First-principles data

KMgH3 in Pm-3m by HSE06 => theoretical bandgap 3.58 eV
AlGdO5Sr2 in Fmmm by r2SCAN => net spin moment 0.00 μB per atom
AcBiPd in P63/mmc by r2SCAN => ΔEf -1.03 eV atom⁻¹
omega-Hf by r2SCAN => ΔEf 0.03 eV atom⁻¹
TiC on 1.8 nm HfO2 and 0.7 nm SiO2, oxygen plane with 3 N, contact plane with 4 Al by VASP (PBE) => transistor threshold voltage VTH -0.0492 V, channel sheet charge density 12.0 10¹²/cm², Φm,eff 4.16 eV
CsSb4O6Cl in P6/mmm by HSE06+D3 => net spin moment 0.00 μB per atom
Mg–P complex in Ga35In1N36 by HSE06 momentum matrix elements and transition energies => radiative capture coefficient Cn 0.838 10⁻¹³ cm³/s
barium–phosphorus complex in 10 nm thick Ga19In17N36 by HSE06 with charge correction, with the valence edge from PBE+U shifted to HSE06 => defect level (VBM = 0) 1.549 eV
tetragonal NdO4V by PBEsol => average volume per atom 14.3 A^3/atom [lab value: volume = 14.39 Å³/atom (diffraction)]
FOSc in Pca21 by r2SCAN+rVV10 => self-trapping energy of the hole polaron 0.76 eV, depth of the in-gap state of the self-trapped hole 2.10 eV, self-trapped hole (STH) migration energy 0.00 eV
ThTeF2 in Pmc21 by r2SCAN+D4 => D_calc 7.14 g/cm^3
C2NiSc (1 1 1) surface in P4/nmm by learned potential, on a structure that it relaxed and DFT didn't => ΔE_ads of N* (MLFF energy, MLFF-optimised geometry) 0.23 eV, ΔE_ads of O* (MLFF energy, MLFF-optimised geometry) -0.56 eV, E_ads(N) − E_ads(O) (MLIP relaxation and energies) 0.79 eV